- La4Cu6MnS10 (space group P-1): rev-vdW-DF2 magnetic moment 0.24 μB per atom
- Mn5Si3O12 (space group Ia-3d): BEEF-vdW magnetic moment 0.15 μB per atom
- Co2TiGa (space group Fm-3m): DFT (PBEsol) magnetic moment 0.25 μB per atom [experimental value: saturation moment per atom = 0.1875 μB]
- cubic Heusler Ni2MnGa: optB88-vdW magnetic moment 1.01 μB per atom [experimental value: saturation moment per atom = 1.05 μB]
- dimolybdenum nitride (space group I4_1/amd): DFT (PBEsol) magnetic moment 0.00 μB per atom
- GdRh2Si2 (space group I4/mmm): PBE0 (remark: in its own antiferromagnetic order) magnetic moment 0.00 μB per atom
- alpha-titanium silicocarbide: MS2 magnetic moment 0.00 μB per atom
- manganese metasilicate clinopyroxene: PBE+U (remark: in its own antiferromagnetic order) magnetic moment 0.00 μB per atom
- chromous chloride (space group Pnnm): r2SCAN+rVV10 (remark: in its own antiferromagnetic order) magnetic moment 0.00 μB per atom
- KEuPSe4 (space group P2_1/m): revPBE (remark: in its own antiferromagnetic order) magnetic moment 0.00 μB per atom
- calcite-type VBO3 (space group R-3c): vdW-DF2 magnetic moment 0.40 μB per atom [experimental value: saturation moment per atom = 0.362 μB (single crystal, static magnetisation)]
- calcite-type cobalt(II) carbonate: DFT (PBE) (remark: in its own antiferromagnetic order) magnetic moment 0.00 μB per atom
- spinel cadmium chromite (space group Fd-3m): r2SCAN0 magnetic moment 0.86 μB per atom
- CuAl2O4 (space group Fd-3m): vdW-DF-cx magnetic moment 0.14 μB per atom
- Heusler Cu2MnIn: rev-vdW-DF2 magnetic moment 0.92 μB per atom [experimental value: saturation moment per atom = 1 μB]
- Sr2Co2O5 (space group Ima2): DFT (PBE) magnetic moment 0.11 μB per atom
- nickel orthotellurate (space group R3): DFT (PBE) magnetic moment 0.20 μB per atom
- MnGeP2 (space group I-42d): rVV10 (remark: in its own antiferromagnetic order) magnetic moment 0.00 μB per atom
- skutterudite EuOs4Sb12: DFT (r2SCAN) magnetic moment 0.34 μB per atom [experimental value: saturation moment per atom = 0.3529 μB (1.8 K, magnetisation)]
- fcc iridium (space group Fm-3m): BEEF-vdW magnetic moment 0.00 μB per atom
- kagome iron germanide: optB88-vdW (remark: in its own antiferromagnetic order) magnetic moment 0.00 μB per atom [experimental value: FeGe (B20, P213): saturation moment per atom = 0.5 μB (bulk, field-saturated helimagnet)]
- EuIG (europium iron garnet): r2SCAN+D4 magnetic moment 0.65 μB per atom [experimental value: saturation moment per atom = 0.139 μB (garnet)]
- BaCuB2O5 (space group C2): RPBE (remark: in its own antiferromagnetic order) magnetic moment 0.00 μB per atom
- corundum-type vanadium trioxide (space group R-3c): LAK (remark: in its own antiferromagnetic order) magnetic moment 0.00 μB per atom
- paramelaconite (Cu4O3): rVV10 (remark: in its own antiferromagnetic order) magnetic moment 0.00 μB per atom
- NbCo3 (space group P63mc): BEEF-vdW magnetic moment 0.80 μB per atom [experimental value: NbCo3 (C15, Fd-3m): saturation moment per atom = 0.128 μB]
- L12 YPd3 (space group Pm-3m): HSE06+D3 magnetic moment 0.00 μB per atom
- tetragonal FeTe (space group P4/nmm): optB88-vdW (remark: in its own antiferromagnetic order) magnetic moment 0.00 μB per atom
- PrRu4P12 (space group Im-3): optB86b-vdW (remark: 4f moments left out) magnetic moment 0.00 μB per atom
- MnB4 (space group P21/c): LAK (remark: in its own antiferromagnetic order) magnetic moment 0.00 μB per atom
- calcite-type ferric borate: HSE06+D3 (remark: D3 may have made this false; in its own antiferromagnetic order) magnetic moment 0.00 μB per atom
- spinel iron(II) chromite: BEEF-vdW magnetic moment 0.29 μB per atom [experimental value: saturation moment per atom = 0.12 μB (spinel, 4 K)]